Computed values

[DFT-PBEsol] Hf3SnO8 (#215): arithmetic mean of the Voigt and Reuss shear moduli = 58.24 GPa, modulus of elasticity (Hill average) = 161.6 GPa, single-crystal elastic constant C11 = 390.5 GPa, single-crystal elastic constant C12 = 163.2 GPa, single-crystal elastic constant C44 = 35.92 GPa
[optPBE-vdW] Na2YScSe2S2 (#10): arithmetic mean of the Voigt and Reuss shear moduli = 30.72 GPa, modulus of elasticity (Hill average) = 75.36 GPa, max. Γ phonon freq. (computed cell) = 274.9 cm⁻¹, alloy formation enthalpy from the P2/m parent compounds Na2YScSe4 and Na2YScS4 = 4.982 meV atom⁻¹, Poisson's ratio (Hill) = 0.227, polycrystalline longitudinal elastic wave velocity v_l = 4.916 km s⁻¹
[PET-OMAD-S (machine-learned potential)] Mg3Cd4S5Se2 (R3m): arithmetic mean of the Voigt and Reuss shear moduli = 14.76 GPa, modulus of elasticity (Hill average) = 40.64 GPa, single-crystal elastic constant C11 = 76.33 GPa, single-crystal elastic constant C12 = 48.20 GPa, single-crystal elastic constant C13 = 40.31 GPa, single-crystal elastic constant C33 = 83.35 GPa
[PET-OMat-S (machine-learned potential)] CaYB4 (P6/mmm): arithmetic mean of the Voigt and Reuss shear moduli = 109.5 GPa, modulus of elasticity (Hill average) = 252.6 GPa, single-crystal elastic constant C11 = 278.4 GPa, single-crystal elastic constant C12 = 59.37 GPa, single-crystal elastic constant C13 = 32.89 GPa, single-crystal elastic constant C33 = 288.3 GPa
[PET-OMat-S+D3(BJ) (machine-learned potential)] MgCd3HgS5 (R3m): arithmetic mean of the Voigt and Reuss shear moduli = 16.21 GPa, modulus of elasticity (Hill average) = 44.43 GPa, single-crystal elastic constant C11 = 84.40 GPa, single-crystal elastic constant C12 = 45.85 GPa, single-crystal elastic constant C13 = 41.12 GPa, single-crystal elastic constant C33 = 89.24 GPa
[PET-OMAD-S (machine-learned potential)] IrGa2 (Fm-3m): arithmetic mean of the Voigt and Reuss shear moduli = 30.29 GPa, modulus of elasticity (Hill average) = 84.64 GPa, single-crystal elastic constant C11 = 172.6 GPa, single-crystal elastic constant C12 = 120.0 GPa, single-crystal elastic constant C44 = 33.29 GPa, Poisson's ratio (Hill) = 0.397
[DFT-PBEsol] rhombohedral arsenic: arithmetic mean of the Voigt and Reuss shear moduli = 38.79 GPa, modulus of elasticity (Hill average) = 94.70 GPa, single-crystal elastic constant C11 = 145.5 GPa, single-crystal elastic constant C12 = 47.28 GPa, single-crystal elastic constant C13 = 31.22 GPa, single-crystal elastic constant C33 = 57.56 GPa; vs measured: Young's modulus 75.8 GPa, C11 123.6 GPa (α-As), C12 19.7 GPa (α-As), C13 64.3 GPa (single crystal, ultrasonic pulse echo), C33 59.1 GPa (α-As)
[SevenNet-l3i5 (machine-learned potential)] Sr3In4O9 (#155): arithmetic mean of the Voigt and Reuss shear moduli = 38.90 GPa, modulus of elasticity (Hill average) = 104.6 GPa, single-crystal elastic constant C11 = 187.1 GPa, single-crystal elastic constant C12 = 93.39 GPa, single-crystal elastic constant C13 = 58.27 GPa, single-crystal elastic constant C33 = 213.9 GPa
[GFN1-xTB (tight binding)] InGa5BAs7 (#160): arithmetic mean of the Voigt and Reuss shear moduli = 26.09 GPa, modulus of elasticity (Hill average) = 69.09 GPa, single-crystal elastic constant C11 = 96.44 GPa, single-crystal elastic constant C12 = 53.25 GPa, single-crystal elastic constant C13 = 40.05 GPa, single-crystal elastic constant C33 = 131.5 GPa
[DFT-PBEsol] Sc2PbHfO6 (#146): arithmetic mean of the Voigt and Reuss shear moduli = 62.66 GPa, modulus of elasticity (Hill average) = 165.2 GPa, single-crystal elastic constant C11 = 270.6 GPa, single-crystal elastic constant C12 = 138.6 GPa, single-crystal elastic constant C13 = 94.21 GPa
[DFT-PBEsol] Rb2NaInF6 (#87): arithmetic mean of the Voigt and Reuss shear moduli = 18.75 GPa, modulus of elasticity (Hill average) = 48.59 GPa, single-crystal elastic constant C11 = 66.80 GPa, single-crystal elastic constant C12 = 28.22 GPa, single-crystal elastic constant C13 = 24.41 GPa
[PET-OMAD-S+D3(BJ) (machine-learned potential)] ordered ZnGe0.5Si0.5P2 (#82): arithmetic mean of the Voigt and Reuss shear moduli = 50.59 GPa, modulus of elasticity (Hill average) = 128.1 GPa, single-crystal elastic constant C11 = 137.0 GPa, single-crystal elastic constant C12 = 69.01 GPa, single-crystal elastic constant C13 = 68.75 GPa, single-crystal elastic constant C33 = 134.1 GPa
[rVV10] Hg2C2P3N (P21): arithmetic mean of the Voigt and Reuss shear moduli = 4.07 GPa, modulus of elasticity (Hill average) = 11.23 GPa, max. Γ phonon freq. (computed cell) = 2059 cm⁻¹, Poisson's ratio (Hill) = 0.380
[PET-MAD-S 1.6 (machine-learned potential)] Ca6STeSe4 (#12): arithmetic mean of the Voigt and Reuss shear moduli = 33.80 GPa, modulus of elasticity (Hill average) = 82.64 GPa, Poisson's ratio (Hill) = 0.222, polycrystalline longitudinal elastic wave velocity v_l = 5.052 km s⁻¹, polycrystalline transverse sound velocity = 3.018 km s⁻¹, Θ_D (elastic) = 332.7 K
[PET-MAD-S 1.6 (machine-learned potential)] Ba4Au2CuAgAs4 (#44): arithmetic mean of the Voigt and Reuss shear moduli = 30.88 GPa, modulus of elasticity (Hill average) = 77.33 GPa, max. Γ phonon freq. (computed cell) = 175.9 cm⁻¹, alloy formation enthalpy from the P-6m2 parent compounds Ba2AuCuAs2 and Ba2AuAgAs2 = -2.568 meV atom⁻¹, Poisson's ratio (Hill) = 0.252, polycrystalline longitudinal elastic wave velocity v_l = 3.585 km s⁻¹
[PET-OMAD-S (machine-learned potential)] ordered Ti2Mo0.5W0.5Al3 (#12): arithmetic mean of the Voigt and Reuss shear moduli = 70.15 GPa, modulus of elasticity (Hill average) = 178.6 GPa, max. Γ phonon freq. (computed cell) = 351.3 cm⁻¹, alloy formation enthalpy from the Cmmm parent compounds Ti2MoAl3 and Ti2WAl3 = 0.208 meV atom⁻¹, Poisson's ratio (Hill) = 0.273, polycrystalline longitudinal elastic wave velocity v_l = 6.277 km s⁻¹
[SevenNet-l3i5 (machine-learned potential)] SrLaAg2Ga2 (#164): arithmetic mean of the Voigt and Reuss shear moduli = 17.88 GPa, modulus of elasticity (Hill average) = 47.27 GPa, single-crystal elastic constant C11 = 94.81 GPa, single-crystal elastic constant C12 = 48.37 GPa, single-crystal elastic constant C13 = 31.04 GPa, single-crystal elastic constant C33 = 40.23 GPa
[DFT (LDA)] Ca2Al2S2Se3 (#164): arithmetic mean of the Voigt and Reuss shear moduli = 20.34 GPa, modulus of elasticity (Hill average) = 52.07 GPa, single-crystal elastic constant C11 = 87.49 GPa, single-crystal elastic constant C12 = 32.35 GPa, single-crystal elastic constant C13 = 19.60 GPa
[PET-OMat-S (machine-learned potential)] Tl2BiAsTe4 (P2/m): arithmetic mean of the Voigt and Reuss shear moduli = 12.79 GPa, modulus of elasticity (Hill average) = 33.26 GPa, Poisson's ratio (Hill) = 0.300, polycrystalline longitudinal elastic wave velocity v_l = 2.470 km s⁻¹, polycrystalline transverse sound velocity = 1.320 km s⁻¹, Θ_D (elastic) = 135.5 K
[PET-OMat-S (machine-learned potential)] ZnHg4S2Te3 (R3m): arithmetic mean of the Voigt and Reuss shear moduli = 15.57 GPa, modulus of elasticity (Hill average) = 41.31 GPa, single-crystal elastic constant C11 = 62.80 GPa, single-crystal elastic constant C12 = 26.99 GPa, single-crystal elastic constant C13 = 25.75 GPa, single-crystal elastic constant C33 = 76.49 GPa
[PET-MAD-S 1.6 (machine-learned potential)] Ta2NbSi (#40): arithmetic mean of the Voigt and Reuss shear moduli = 65.12 GPa, modulus of elasticity (Hill average) = 172.0 GPa, max. Γ phonon freq. (computed cell) = 271.1 cm⁻¹, Poisson's ratio (Hill) = 0.321, polycrystalline longitudinal elastic wave velocity v_l = 4.527 km s⁻¹, polycrystalline transverse sound velocity = 2.327 km s⁻¹
[MACE-MPA-0 (machine-learned potential)] KNaOsO4 (#82) (remark: doubtful: it relaxed to a cell whose proportions differ from the given one's by over 8%): arithmetic mean of the Voigt and Reuss shear moduli = 2.93 GPa, modulus of elasticity (Hill average) = 7.66 GPa, single-crystal elastic constant C11 = 15.48 GPa, single-crystal elastic constant C12 = -3.52 GPa, single-crystal elastic constant C13 = 4.99 GPa, single-crystal elastic constant C33 = 22.39 GPa
[SevenNet-0 (machine-learned potential)] HfZr2PtS8 (#12): arithmetic mean of the Voigt and Reuss shear moduli = 16.50 GPa, modulus of elasticity (Hill average) = 42.75 GPa, Poisson's ratio (Hill) = 0.295, polycrystalline longitudinal elastic wave velocity v_l = 3.376 km s⁻¹, polycrystalline transverse sound velocity = 1.820 km s⁻¹, Θ_D (elastic) = 214.1 K
[DFT-r2SCAN] Na3TiF7 (#160): arithmetic mean of the Voigt and Reuss shear moduli = 10.15 GPa, modulus of elasticity (Hill average) = 28.28 GPa, single-crystal elastic constant C11 = 48.61 GPa, single-crystal elastic constant C12 = 38.18 GPa, single-crystal elastic constant C13 = 35.01 GPa, single-crystal elastic constant C33 = 99.33 GPa
[PET-OMAD-S (machine-learned potential)] W3Ti (#223): arithmetic mean of the Voigt and Reuss shear moduli = 124.4 GPa, modulus of elasticity (Hill average) = 320.3 GPa, single-crystal elastic constant C11 = 489.3 GPa, single-crystal elastic constant C12 = 131.1 GPa, single-crystal elastic constant C44 = 97.16 GPa, Poisson's ratio (Hill) = 0.287
[PET-MAD-S 1.6 (machine-learned potential)] ZnSnF6 (Fm-3m): arithmetic mean of the Voigt and Reuss shear moduli = 33.15 GPa, modulus of elasticity (Hill average) = 88.47 GPa, single-crystal elastic constant C11 = 188.8 GPa, single-crystal elastic constant C12 = 39.19 GPa, single-crystal elastic constant C44 = 17.85 GPa, Poisson's ratio (Hill) = 0.334
[PET-MAD-S 1.6 (machine-learned potential)] ordered Ba2.5Sr0.5Zn (#139): arithmetic mean of the Voigt and Reuss shear moduli = 6.83 GPa, modulus of elasticity (Hill average) = 17.46 GPa, max. Γ phonon freq. (computed cell) = 97.64 cm⁻¹, alloy formation enthalpy from the P4/mmm parent compounds Sr3Zn and Ba3Zn = -7.273 meV atom⁻¹, Poisson's ratio (Hill) = 0.278, polycrystalline longitudinal elastic wave velocity v_l = 2.360 km s⁻¹
[PET-OMAD-S (machine-learned potential)] Ti3C2Ga MAX phase: arithmetic mean of the Voigt and Reuss shear moduli = 114.6 GPa, modulus of elasticity (Hill average) = 276.6 GPa, single-crystal elastic constant C11 = 323.3 GPa, single-crystal elastic constant C12 = 91.23 GPa, single-crystal elastic constant C13 = 79.94 GPa, single-crystal elastic constant C33 = 271.7 GPa
[MACE-MPA-0 (machine-learned potential)] Ba2ZrSnO6 (#123): arithmetic mean of the Voigt and Reuss shear moduli = 82.25 GPa, modulus of elasticity (Hill average) = 206.5 GPa, single-crystal elastic constant C11 = 259.4 GPa, single-crystal elastic constant C12 = 78.09 GPa, single-crystal elastic constant C13 = 80.83 GPa, single-crystal elastic constant C33 = 267.4 GPa
[PET-OMat-S (machine-learned potential)] MgMoCu2 (#123): arithmetic mean of the Voigt and Reuss shear moduli = 47.42 GPa, modulus of elasticity (Hill average) = 125.2 GPa, single-crystal elastic constant C11 = 176.2 GPa, single-crystal elastic constant C12 = 75.76 GPa, single-crystal elastic constant C13 = 105.5 GPa, single-crystal elastic constant C33 = 127.0 GPa
[PET-OMAD-S+D3(BJ) (machine-learned potential)] Sb3GaSeS3Te2 (Cm) (remark: doubtful: this method may have relaxed the cell to another structure than the given one): arithmetic mean of the Voigt and Reuss shear moduli = 19.74 GPa, modulus of elasticity (Hill average) = 52.27 GPa, max. Γ phonon freq. (computed cell) = 257.5 cm⁻¹
[MACE-MPA-0 (machine-learned potential)] CaBi2HfO6 (#146): arithmetic mean of the Voigt and Reuss shear moduli = 29.88 GPa, modulus of elasticity (Hill average) = 80.12 GPa, single-crystal elastic constant C11 = 154.4 GPa, single-crystal elastic constant C12 = 101.1 GPa, single-crystal elastic constant C13 = 43.02 GPa, single-crystal elastic constant C33 = 107.8 GPa